Simulation summary

Task: estimate the LAK result for AuNi2 in I4/mmm (alternating spin-up and spin-down (100) planes).
Answer: magnetization M 0.00 μ_B/atom

Q: What does DFT (r2SCAN) give for Rb4FeGe2O7 in P-1?
A: The magnetization M is 0.29 μ_B/atom.

Q: What does DFT (r2SCAN) give for B2 TaRu?
A: The formation energy per atom is -0.31 eV atom⁻¹.

Task: estimate the PET-OMAD-S (machine-learned potential) result for a free-standing 2D crystal of BiSbTe3 (under an in-plane biaxial strain of +1.5%).
Answer: frequency of the lowest Γ-point optical mode (negative values denote imaginary frequencies) 41.12 cm^-1

Task: estimate the MACE-MPA-0 (machine-learned potential) result for CdZnTe2 in R3m (-1.5% biaxial strain in the (0001) plane).
Answer: strain energy E_s 3.622 meV per atom and average in-plane normal stress (+ tensile, − compressive) -1.192 GPa

Task: estimate the DFT (PBE) result for GeZrO3 in Amm2.
Answer: atomic volume 14.5 Å3/atom

Q: What does DFT (PBEsol) give for KEuPd5Cu5 in Cmm2 (biaxial ε_∥ = +0.75%, (001) plane) (remark: doubtful)?
A: The density of states within about 0.4 eV of the Fermi energy is 0.739 states/eV per atom and the electron spin polarization in an energy window around E_F is 54.32 %.

Task: estimate the DFT (r2SCAN) result for Ba2ZrSnO6 in P4/mmm.
Answer: computed E_g 3.53 eV
In experiments on BaZr0.5Sn0.5O3 (alloy, Pm-3m), the band gap is 4.2 eV (UV-vis diffuse reflectance at room temperature).

Q: What does DFT (PBEsol) give for NbCo6Ge3Si3 in P6mm (shear strain of +4.5% between the [0001] and [1-100] directions)?
A: The mean NN distance is 2.332 angstrom, the smallest first-neighbour distance of niobium is 2.523 angstrom and the longest Nb–X distance (X = first-shell neighbor) is 3.195 angstrom.

Q: What does DFT (PBEsol) give for marcasite-type RuP2 in Pnnm (+2% uniaxial strain along [100])?
A: The orientationally averaged effective hole mass (harmonic average) is 0.248 m_e, the strain energy E_s is 5.581 meV per atom and the σ_uniaxial (tensile > 0) is 6.473 GPa.

Q: What does r2SCAN+rVV10 give for Ti2CS2 in I4/mmm?
A: The density of states within about 0.2 eV of the Fermi energy is 0.238 states/eV per atom.

Task: estimate the MACE-MPA-0 (machine-learned potential) result for Na2I3 in R-3c (external pressure of 8 GPa).
Answer: atomic volume 27.9 Å3/atom

Task: estimate the DFT (LDA) result for MgZnTe2 in P-4m2.
Answer: frequency of the lowest Γ-point optical mode (negative values denote imaginary frequencies) 51.59 cm^-1, ⟨ε_∞⟩ 7.243 and isotropically averaged refractive index n(λ → ∞) 2.691

Q: What does MACE-MPA-0 (machine-learned potential) give for lutetium scandium oxide (LuScO3) in I4/mcm (constrained to the BiScO3 lattice) (remark: without LO-TO splitting)?
A: The highest Γ-point phonon frequency is 705 cm^-1.

Task: estimate the CHGNet 0.3.0 (machine-learned potential) result for cubic strontium tin oxide in Pm-3m.
Answer: frequency of the lowest Γ-point optical mode (negative values denote imaginary frequencies) -71.26 cm^-1

Q: What does DFT (r2SCAN) give for MgZn2N2 in P-3m1?
A: The orientationally averaged effective hole mass (harmonic average) is 0.276 m_e.